Calculated properties

PET-OMAD-S (machine-learned potential) run on Ti3W5 [Pmm2] finished: G_H = 81.38 GPa, E_VRH = 217.3 GPa, Hill-averaged Poisson ratio = 0.335, longitudinal sound velocity v_l (polycrystalline) = 4.854 km/s, S-wave velocity of the polycrystalline material = 2.419 km/s, θ_D^el = 321.6 K
rVV10 run on MoWNb2S4Se4 [Pmm2, orthorhombic] (remark: doubtful: the cell and its end members may not have kept one structure) finished: E_mix (ref. MoNbS2Se2 and WNbS2Se2, both P-6m2) = -0.808 meV atom⁻¹
r²SCAN run on Be5Ti [P6/mmm, hexagonal] finished: ρλ along the c-axis = 22.57 10⁻¹⁶ Ω m²
r²SCAN run on Ba4SiGe [R-3m, rhombohedral] finished: ρ_calc = 4.217 g cm⁻³, mean nearest-neighbour distance = 3.459 Å, unit cell dimension a = 5.659 Å, lattice parameter c = 27.69 Å, ⟨d⟩ from the Ba site to its 4 NNs = 3.464 Å
PBEsol run on K2MgZnSTe2 [Cm], on the lattice of K2ZnCdSTe2 (remark: without LO-TO splitting) finished: highest-frequency Γ mode without LO–TO splitting = 369 cm⁻¹
r2SCAN+rVV10 run on MgHgO2 [Pmmn, orthorhombic] (remark: doubtful: it includes the strain energy of another functional's geometry) finished: ΔH_f = -1.6 eV atom⁻¹
r2SCAN+SOC run on HfNb2Al [P4/mmm, tetragonal] finished: volume per atom = 18 A^3/atom
PET-OMat-S (machine-learned potential) run on NaAsSe2 [R-3m, rhombohedral] finished: G_H = 23.54 GPa, E_VRH = 58.94 GPa, elastic constant C11 = 83.42 GPa, elastic constant C12 = 23.31 GPa, elastic constant C13 = 22.78 GPa, elastic constant C33 = 57.18 GPa
r2SCAN+rVV10 run on CaPb2Cl6 [C2/m, monoclinic] finished: average Cl nearest-neighbor distance = 2.771 Å
r²SCAN run on TiNb2RuN4 [P-3m1, trigonal], in the TiMo2RuN4 lattice (remark: doubtful) finished: phonon-limited basal-plane resistivity at 300 K = 89.28 μΩ·cm, phonon contribution to the c-axis resistivity at 300 K = 276.6 μΩ·cm, electron-phonon coupling constant λ = 1.804, electronic mean free path ℓ at 300 K = 1.397 nm
PBEsol run on CdAgCu [I4mm, tetragonal] finished: elastic constant C13 = 108.2 GPa, elastic constant C33 = 122.3 GPa, elastic constant C44 = 65.09 GPa, Drude plasma energy ħω_p averaged over directions = 8.912 eV, ab-plane unscreened plasma frequency = 9.149 eV, c-axis Drude plasma frequency = 8.416 eV
r²SCAN run on Ca2CuN2 [I4/mmm] finished: ρλ along the c-axis = 19.59 10⁻¹⁶ Ω m²
PBEsol run on KTaF6 [Fm-3m, cubic] (remark: doubtful) finished: electron effective mass m* = 7.33 m_e
HSE06 run on Ta2Ti2Ru [I4/mmm, tetragonal] finished: near-Fermi-level density of states (DOS, window half-width ≈ 0.2 eV) = 0.895 states/eV per atom
r²SCAN run on CoNiHg2 [P4/mmm, tetragonal] (remark: not the ground state) finished: ΔH_f = 0.3 eV atom⁻¹
CHGNet 0.3.0+D3(BJ) (machine-learned potential) run on ZnTe [P63mc], at 1 GPa finished: minimum optical phonon frequency ω_min at the Γ point (imaginary modes negative) = 14.70 cm⁻¹
PBEsol run on PbSe2 [I4/mcm, tetragonal], [100] axis strained uniaxially by +0.75% finished: elastic strain energy = 0.161 meV atom⁻¹, σ (uniaxial, tension positive) = 0.263 GPa
SevenNet-l3i5 (machine-learned potential) run on SrAuZn2Sn [I4mm] finished: volume per atom = 24 A^3/atom
LDA run on RuAuZn2 [Fm-3m, cubic] finished: near-Fermi-level density of states (DOS, window half-width ≈ 0.2 eV) = 0.367 states/eV per atom, average electron speed at the Fermi level = 5.616 10⁵ m/s
HISS run on CuZn6 [Fm-3m, cubic] finished: computed E_gap = 0.0 eV
MACE-MPA-0 (machine-learned potential) run on Al3Ga2As5 [R3m, rhombohedral] finished: incompressibility = 77 GPa
PBEsol run on SrPdRuGe2 [I-4m2, tetragonal] finished: near-Fermi-level density of states (DOS, window half-width ≈ 0.2 eV) = 0.351 states/eV per atom, G_H = 59.45 GPa, E_VRH = 147.6 GPa, elastic constant C11 = 184.9 GPa, elastic constant C12 = 76.93 GPa, elastic constant C13 = 59.90 GPa
optB88-vdW run on ScNbP2 [R3m] finished: volume per atom = 17 A^3/atom
PBEsol run on TiCu3S4 [I-42m, tetragonal] (remark: doubtful) finished: electron-phonon resistivity at 300 K = 521 μΩ·cm
HSE06 run on SrCdZn [P4/nmm, tetragonal] (remark: without LO-TO splitting) finished: highest-frequency Γ mode without LO–TO splitting = 130 cm⁻¹
r²SCAN run on ScBiO3 [Cc, monoclinic], +1.5% (001) biaxial strain finished: volume per atom = 14 A^3/atom [experimental value: unstrained ScBiO3 (C2): volume 13.73 Å³/atom (diffraction)]
PBEsol+DMFT run on TaTiCo4Al4 [Cmmm, orthorhombic] finished: computed E_gap = 0.0 eV
SevenNet-0 (machine-learned potential) run on Al4AsO3 [I4/mmm, tetragonal] finished: ΔH_f = -1.0 eV atom⁻¹
r2SCAN+D3(BJ)-ATM run on KRb3Pt2H4 [P-4m2, tetragonal] finished: static relative permittivity = 6
PBEsol run on half-Heusler YPtSb, [111] axis strained uniaxially by -0.75% finished: elastic strain energy = 0.686 meV atom⁻¹, σ (uniaxial, tension positive) = -1.074 GPa
PBEsol run on IrWO5 [Amm2] finished: ΔH_f = -1.4 eV atom⁻¹
PBEsol run on Na2CaMgAs2 [P-4m2, tetragonal] finished: G_H = 12.94 GPa, E_VRH = 33.82 GPa, elastic constant C11 = 58.18 GPa, elastic constant C12 = 7.27 GPa, elastic constant C13 = 18.99 GPa